How well do first-principles methods describe CsZn4(BO3)(PO4)2 (P21/m)?

Volume
- calculated, r2SCAN meta-GGA: 14.7 Å³/atom
- measured: 14.74 Å³/atom (296 K, diffraction)